Calculated properties

Within DFT-PBE, cuprite Cu2O is found to have a computed lowest direct band-gap energy E_dir of 0.465 eV. Experimentally, it has a band gap of 2.1 eV (cuprite). A freestanding sheet of ordered Hf0.75Zr0.25Se2 (+6% uniaxial strain along a shortest lattice vector) was studied in DFT-r2SCAN, where its computed lowest direct band-gap energy E_dir equals 0.954 eV. Within DFT (LDA), rock-salt LiBr [Fm-3m] (at 15 GPa) is found to have a computed lowest direct band-gap energy E_dir of 5.946 eV. In experiments on LiBr (Fm-3m) at ambient pressure, the band gap is 7.9 eV. Within GW (G0W0 from PBE), MgZnSSe [P3m1] (+2.4% biaxial strain in the (0001) plane) is found to have a computed lowest direct band-gap energy E_dir of 3.180 eV. ScGaO3 [R-3, No. 148] (on the lattice of InGaO3) was studied in DFT-PBEsol, where its computed lowest direct band-gap energy E_dir equals 3.875 eV. MgCdZn2O4 [P3m1, No. 156] (+2.25% biaxial strain in the (11-20) plane) was studied in PBE0@PBE, where its computed lowest direct band-gap energy E_dir equals 2.654 eV. SiO2 [I41/amd, No. 141] (+4.5% biaxial strain in the (100) plane) was studied in HSE06@PBE, where its computed lowest direct band-gap energy E_dir equals 7.638 eV. Experimentally, unstrained SiO2 (P42/mnm) has an optical gap of 8.75 eV (single crystal, 290 K, optical absorption threshold). 1T-SnSe2 [P-3m1] (-0.75% uniaxial strain along [1-100]) was studied in LDA (VWN), where its computed lowest direct band-gap energy E_dir equals 0.691 eV. When unstrained SnSe2 (CdI2 type, P-3m1) is measured, the smallest direct gap is 1.97 eV (single crystal, 77 K, allowed direct transitions, optical absorption edge). Within GW (G0W0 from PBE), ordered Sc0.5Al0.5N [P-6m2, No. 187] (+1.5% shear strain between [1-100] and [0001]) is found to have a computed lowest direct band-gap energy E_dir of 2.722 eV. Within GW (G0W0 from PBE), YTaO4 [I-4m2, No. 119] is found to have a computed lowest direct band-gap energy E_dir of 4.506 eV. As measured, YTaO4 (C2/c) has an optical gap of 5.0 eV (single crystal, absorption edge from Tauc plots of polarized transmittance). Li2GeS3 [Cc, No. 9] was studied in HSE06@PBE, where its computed lowest direct band-gap energy E_dir equals 3.425 eV. Within HSE06@PBE, CSi2O6 [C2, No. 5] is found to have a computed lowest direct band-gap energy E_dir of 8.634 eV. Within DFT-HSE06, GaSc5N6 [P-6m2, No. 187] is found to have a computed lowest direct band-gap energy E_dir of 2.622 eV. Cu2PbZrSe4 [Pm, No. 6] was studied in HSEsol, where its computed lowest direct band-gap energy E_dir equals 0.705 eV. Within DFT-HSE06, ordered In0.5Al0.5Sb [I-42d, No. 122] (+3% biaxial strain in the (001) plane) is found to have a computed lowest direct band-gap energy E_dir of 0.801 eV. TiGeO4 [Cmmm, No. 65] was studied in HSEsol, where its computed lowest direct band-gap energy E_dir equals 2.793 eV. Within HSE03, kieserite (MgH2SO5) is found to have a computed lowest direct band-gap energy E_dir of 7.359 eV. ordered MoS1.5Se0.5 [P-6m2, No. 187] was studied in HSE06@PBE, where its computed lowest direct band-gap energy E_dir equals 1.522 eV. GeSi5 [C2/m, No. 12] (-0.5% uniaxial strain along [001]) was studied in DFT-PBE, where its computed lowest direct band-gap energy E_dir equals 0.727 eV. Within DFT (LDA), HfNF [F-43m, No. 216] (-2.4% uniaxial strain along [111]) is found to have a computed lowest direct band-gap energy E_dir of 4.163 eV. Within DFT-HSE06, CaAl2HfO6 [R32] is found to have a computed lowest direct band-gap energy E_dir of 5.536 eV. Within DFT (LDA), t-HfO2 (+1.5% biaxial strain in the (001) plane) is found to have a computed lowest direct band-gap energy E_dir of 4.292 eV. As measured, unstrained HfO2 (phase not stated) has a smallest direct gap of 5.9 eV. Within HSE06@PBE, Mg4Hf2SnSiN8 [P1, No. 1] is found to have a computed lowest direct band-gap energy E_dir of 3.834 eV. Within GW (G0W0 from PBE), ZrRuN2 [R-3m, No. 166] is found to have a computed lowest direct band-gap energy E_dir of 1.254 eV. Hf4S7Se [R3m] was studied in AM05, where its computed lowest direct band-gap energy E_dir equals 0.502 eV. Within PBEsol+U, Ba2ZrTiO6 [Fm-3m, No. 225] is found to have a computed lowest direct band-gap energy E_dir of 2.607 eV. Within DFT-PBE, ordered Al0.5Ga1.5O3 [Cm, No. 8] (+1% uniaxial strain along [001]) is found to have a computed lowest direct band-gap energy E_dir of 2.464 eV. When Al0.5Ga1.5O3 (alloy, monoclinic beta, C2/m) is measured, the band gap is 5.15 eV (film, XPS energy loss onset). HfSnO4 [I41/a, No. 88] was studied in HSE06@PBE, where its computed lowest direct band-gap energy E_dir equals 4.839 eV. In6PtGe2O9 [Fm-3m, No. 225] (+1% biaxial strain in the (001) plane) was studied in HSE06@PBE, where its computed lowest direct band-gap energy E_dir equals 2.270 eV. Within GW (G0W0 from PBE), ordered Si0.5Ge0.5 [P-6m2, No. 187] is found to have a computed lowest direct band-gap energy E_dir of 1.107 eV. 3C-SiC [F-43m, No. 216] (+3% biaxial strain in the (111) plane, other dimensions held) was studied in GW (G0W0 from PBE), where its computed lowest direct band-gap energy E_dir equals 5.297 eV. In the lab, unstrained SiC (3C, F-43m) shows a smallest direct gap of 6.0 eV (298 K). CsH2AsO4 [P21/m, No. 11] was studied in HSE06@PBE, where its computed lowest direct band-gap energy E_dir equals 5.799 eV.